Computed values

crystal & symmetry & system & method & calculated bandgap [eV] & experiment \\
\hline
hexagonal ReWS2Te2 & P-6m2 & - & r²SCAN+rVV10 & 0.00 & - \\
Bi3SbSe3Te3 & - & two-dimensional crystal & WC & 0.45 & - \\
NbSe2 & - & two-dimensional crystal, +1.5% uniaxial strain in its plane, at right angles to a shortest lattice vector & PW91 & 0.00 & - \\
tetragonal SrLi2GeS4 & I-42m & +0.8% biaxial strain in the (001) plane & PBE0@PBE & 3.85 & unstrained SrLi2GeS4 (tetragonal, I-42m): band gap = 3.75 eV \\
cubic GaIn3P4 & P-43m & - & revPBE+D3(BJ) & 0.90 & In0.75Ga0.25P (P63mc): band gap = 1.6 eV (nanostructure, 10 K, photoluminescence assigned to band-to-band emission) \\
InGa3O6 & R3 & - & GLLB-SC & 4.19 & (In0.25Ga0.75)2O3 (alloy): band gap = 4.55 eV (PLD film) \\
monoclinic Ag3In2Ge2 & C2/m & - & r²SCAN & 0.00 & - \\
monoclinic GeHf5N8 & Pm & - & GGA-PBE & 1.26 & - \\
wurtzite AlP & P6_3mc & - & r²SCAN & 2.30 & AlP (sphalerite, F-43m): band gap = 2.5 eV (298 K) \\
rhombohedral ZrLi2SeO6 & R-3 & on the lattice of Li2ZrTeO6 & HSE06@PBE & 3.65 & - \\
orthorhombic Nb2Ta2HfC5 & Imm2 & +2% biaxial strain in the (001) plane & GGA-PBE & 0.00 & - \\
tetragonal NbTiPb2O6 & P4/mmm & - & PW91 & 0.00 & - \\
hcp Mg & P63/mmc & -2% biaxial strain in the (0001) plane & RPBE & 0.00 & unstrained Mg (P63/mmc): band gap = 0 eV (a metal, no gap) \\
SbBr3 & R-3 & - & LDA+SOC & 2.05 & - \\
WO2 & - & two-dimensional crystal & HSE06 & 2.05 & - \\
trigonal ZrTaCN & P3m1 & - & GGA-PBEsol & 0.00 & - \\